Calculated properties

Compound  Symmetry  Theory  Remark  V/N [Å³ per atom]  measured
LuIr2  Fd-3m  DFT-PBE  -  17.7  volume 17.30 Å³/atom (diffraction)
Tl2O  R-3m  revPBE  it relaxed far from the starting structure  38.6  volume 22.51 Å³/atom (diffraction)
MnNaF3  Pnma  RPBE  -  14.0  volume 12.76 Å³/atom (diffraction)
skutterudite IrSb3  -  PBE0  -  24.9  volume 24.76 Å³/atom (diffraction)
AlB2-type TbB2  -  revPBE+D3  -  11.9  volume 12.20 Å³/atom (diffraction)
LiN3  C2/m  BEEF-vdW  -  11.6  -
chalcopyrite InAgTe2  -  revTPSS  -  33.8  volume 33.02 Å³/atom (diffraction)
defect chalcopyrite ZnGa2Se4  I-4  B3LYP  -  25.9  -